We ran r²SCAN on SnGeSi18 (Cm) and found that its atomic volume is 20.9 Å³/atom.

When ZrCl4 (P2/c) is calculated with LDA, the atomic volume is 24.6 Å³/atom. In the lab, ZrCl4 (P2/c) shows a volume of 27.82 Å³/atom (diffraction).

We ran PBEsol on Ba4ZrTiSn2O12 (I4/mmm) and found that its atomic volume is 13.9 Å³/atom.

When Sr4SeS3 (Pm-3m) is calculated with LAK, the atomic volume is 29.0 Å³/atom.

We ran PET-OMat-S (machine-learned potential) on molybdenum ruthenium nitride (MoRuN2) (P63/mmc) and found that its atomic volume is 10.0 Å³/atom.

When eta-AuSn4 (Ccce) is calculated with MACE-MPA-0 (machine-learned potential), the atomic volume is 26.2 Å³/atom. In experiments on AuSn4 (Aea2), the volume is 24.84 Å³/atom (diffraction).

When intermetallic TiNbRu4Al2 (P4/mmm) is calculated with PBE, the atomic volume is 14.4 Å³/atom.

When HfSnSiGeO8 (I-4m2) is calculated with PBEsol, the atomic volume is 11.1 Å³/atom.

When CaHfO2F2 (R3m) is calculated with PBE, the atomic volume is 12.6 Å³/atom.

We ran PBE on LT-TiPtGe and found that its atomic volume is 17.9 Å³/atom.

We ran GFN1-xTB (tight binding) on silver iodide (AgI) (F-43m) and found that its atomic volume is 36.0 Å³/atom. Experiment gives it a volume of 34.31 Å³/atom (diffraction).

We ran PET-OMAD-S (machine-learned potential) on YF3 (P-3m1) and found that its atomic volume is 14.4 Å³/atom. Experimentally, YF3 (Pnma) has a volume of 11.96 Å³/atom (diffraction).

We ran MEAM (force field) on D022 TiAl3 (I4/mmm) (remark: doubtful: it relaxed to a cell whose proportions differ from the given one's by over 8%) and found that its atomic volume is 16.4 Å³/atom.

We ran PW91 on SnGe3O8 (C2) and found that its atomic volume is 15.1 Å³/atom.

We ran PBEsol on SnSiO4 (Pnc2) and found that its atomic volume is 9.8 Å³/atom.

We ran EAM (force field) on dhcp Al (P63/mmc) and found that its atomic volume is 16.9 Å³/atom. When Al (Fm-3m) is measured, the volume is 16.60 Å³/atom (diffraction).